Computed values

1. Tb2O3 (terbium sesquioxide) in C2/m: r2SCAN (remark: without LO-TO splitting) highest zone-center phonon frequency 614 cm-1; vs experiment: Tb2O3 (Ia-3): highest zone-centre phonon 576 cm⁻¹ (at room temperature, by Raman scattering, on fragments of single crystals)